Calculated properties

| Compound | Space group | Functional | Remark | Result | lab value |
|---|---|---|---|---|---|
| lacunar spinel AlV4S8 | F-43m | HSE06+D3 | - | spin contribution to the V magnetic moment 1.61 μB | - |
| cubic hafnium(IV) nitride | - | vdW-DF-cx | - | bulk modulus K 260 GPa | bulk modulus 227 GPa (cubic (c-Hf3N4)) |
| C14 TiCr2 | - | revPBE+D3 | - | bulk modulus K 216 GPa | bulk modulus 159 GPa (C14) |
| antifluorite diberyllium boride | - | r2SCAN meta-GGA | - | unit-cell parameter a 4.575 angstrom | a = 4.661 Å (fluorite type) |
| Cu3Au-type HfRh3 | - | DFT-LDA | - | P-wave velocity 5.64 km/s; transverse acoustic velocity 3.11 km/s; Debye temperature 420 K | Debye temperature 400 K (Cu3Au type, calorimetric, annealed 3 h at 1700 °C, low-temperature specific heat) |
| phenacite-type germanium(IV) nitride | - | rVV10 | - | ΔHf -0.01 eV/atom | Ge3N4 (phase not stated): formation enthalpy -65.3 kJ/mol (298 K) |
| lithium copper vanadate | Imma | RPBE | it relaxed far from the starting structure; in its own antiferromagnetic order | net magnetization 0.00 μB/atom | saturation moment per atom 0.1643 μB (single crystal, in a saturating field, along c, 1.3 K, pulsed-field magnetisation) |
| sodium hexatitanate | C2/m | r²SCANh | - | calculated direct gap Eg^dir 4.38 eV | band gap 3.5 eV (powder) |